First-principles data

Formula	Space group	System	Method	Remark	Result	experiment
PbAgAs	No. 131	-	SevenNet-l3i5 (machine-learned potential)	without LO-TO splitting	highest optical phonon frequency at Γ 238 cm^-1	-
WMo3Se5Te3	P3m1	at 4 GPa	rev-vdW-DF2	-	mean atomic volume 20.7 Å^3/atom	-
ordered Hf₀.₅Zr₀.₅O₂	No. 14	-	r2SCAN meta-GGA	-	mean atomic volume 12.7 Å^3/atom	-
rocksalt cadmium sulfide	No. 225	-	DFT (PBE)	without LO-TO splitting	highest optical phonon frequency at Γ 121 cm^-1	CdS (F-43m): highest zone-centre phonon = 246 cm⁻¹ (film, 4.1 nm, 100 K, in situ resonant Raman)
bcc iron	No. 229	-2% biaxial strain in the (001) plane	r2SCAN meta-GGA	-	net magnetization 2.60 μB per atom	unstrained Fe (Im-3m): saturation moment per atom = 2.2 μB (bulk)
MgPbO₂	-	free-standing 2D crystal	DFT (PBEsol)	-	IP 4.54 eV	-
Al3B5Sb8	Pm	-	DFT-LDA	-	N(E) within ~0.4 eV of EF 0.233 states/eV per atom	-
wurtzite AlN	P63mc	on the lattice of GaN	DFT (PBEsol)	without LO-TO splitting	highest optical phonon frequency at Γ 651 cm^-1	AlN (F-43m): highest zone-centre phonon = 646 cm⁻¹ (film, infrared spectroscopic ellipsometry)
BaTe2	I4/mcm	+1% biaxial strain in the (001) plane	DFT (PBEsol)	-	perpendicular strain ε⊥ along the (001) normal -0.890 %	-
HgSbNI₂	No. 38	-	rev-vdW-DF2	-	mean atomic volume 32.8 Å^3/atom	-
pyrite-type PtSb2	Pa-3	-	DFT-LDA	-	N(E) within ~0.4 eV of EF 0.186 states/eV per atom	-
indium bismuthide (InBi)	No. 71	-1% uniaxial strain along [100]	DFT (PBEsol)	-	N(E) within ~0.2 eV of EF 0.448 states/eV per atom; Fermi-surface average of vF 11.65 10⁵ m/s; axial stress under uniaxial loading (tensile positive) -1.050 GPa	-
PtAgAu2	P2/m	-	EAM (force field)	-	lowest optical-branch frequency at the BZ center (negative for an imaginary mode) 31.85 cm^-1	-
ordered Ge₀.₄Si₀.₆C	No. 160	-	MACE-MPA-0 (machine-learned potential)	-	formation energy 0.22 eV atom⁻¹	-
SnSiGeO₆	No. 1	-	r2SCAN meta-GGA	-	largest Ge–ligand distance in the first coordination shell 1.752 Å	-
ordered Ti₀.₇₅Zr₀.₂₅N	No. 12	-	DFT-LDA	-	mean atomic volume 9.8 Å^3/atom	-